{"formula": "RbK2I3", "sg": "P-3m1", "xc": "vdW-DF", "bulk modulus B [GPa]": 13}
{"formula": "LiMoCl6", "sg": "R-3", "xc": "vdW-DF", "mean atomic volume [A^3/atom]": 24}
{"formula": "Al4N3P", "sg": "Cm, #8", "xc": "AM05", "remark": "doubtful: it includes the strain energy of another functional's geometry", "enthalpy of formation [eV atom⁻¹]": -1.0}
{"formula": "V8N", "sg": "Fm-3m, #225", "xc": "HSE06 hybrid DFT", "lowest zone-center optical phonon frequency (negative if imaginary) [cm⁻¹]": -134.9}
{"formula": "Ca4PTe2Cl", "sg": "I4/mmm", "xc": "r2SCAN meta-GGA", "ρ [g/cm3]": 3.391, "mean nearest-neighbor separation [Å]": 2.943, "lattice parameter a [Å]": 6.072, "length of lattice vector c [Å]": 12.80, "P-site bond length averaged over the 6 nearest neighbours [Å]": 2.947}
{"formula": "Hf2Ti4C3N", "sg": "C2, #5", "xc": "r2SCAN+SOC", "electronic DOS in a window of about ±0.4 eV centered on the Fermi energy [states/eV per atom]": 0.446, "energy relative to the composition-weighted average of HfTi2N2 and HfTi2C2 in their Immm forms [meV/atom]": -18.54}
{"formula": "BP", "sg": "P-6m2, #187", "case": "uniaxial strain ε = -2% along [1-100]", "xc": "LMBJ", "calculated E_g^dir [eV]": 1.135, "experimental value": "BP (F-43m): smallest direct gap = 4.25 eV (film, photo- and electroreflectance)"}
{"formula": "Sr3LaY3O9", "sg": "R3, #146", "xc": "MACE-MPA-0+D3(BJ) (machine-learned potential)", "remark": "without LO-TO splitting", "highest-frequency Γ mode without LO–TO splitting [cm⁻¹]": 623}